DFT (PBEsol) predicts that ScInN2 (R-3m) has an elastic Debye temperature of 593.8 K.
r2SCAN meta-GGA gives CoAgAl2 (Fm-3m) an elastic Debye temperature of 376.4 K.
DFT (PBEsol) predicts that BAl2As3 (P3m1) has an elastic Debye temperature of 416.5 K.
DFT (PBEsol) predicts that HfZrN2 (P-6m2) has an elastic Debye temperature of 572.2 K.
r2SCAN meta-GGA predicts that TaMoN (P3m1) has an elastic Debye temperature of 385.7 K.
DFT (PBEsol) predicts that Ru2MoNi (P-6m2) has an elastic Debye temperature of 461.1 K.
r2SCAN meta-GGA predicts that AlWMoNi (F-43m) has an elastic Debye temperature of 367.2 K.
PET-OMAD-S (machine-learned potential) predicts that Na4I3Cl (Pm-3m) has an elastic Debye temperature of 178.1 K.
DFT-LDA predicts that ZrTaCN (P4/mmm) has an elastic Debye temperature of 633.7 K.
DFT (PBEsol) gives MgZnTe2 (P-4m2) ((001) in-plane biaxial strain of -3%) an elastic Debye temperature of 191.3 K.
DFT (PBE) predicts that CsCl-type YCu has an elastic Debye temperature of 290.6 K. As measured, YCu (Pnma) has a Debye temperature of 260 K (calorimetric, calorimetry 2-80 K).
DFT (PBEsol) predicts that ZrVC (R3m) has an elastic Debye temperature of 433.8 K.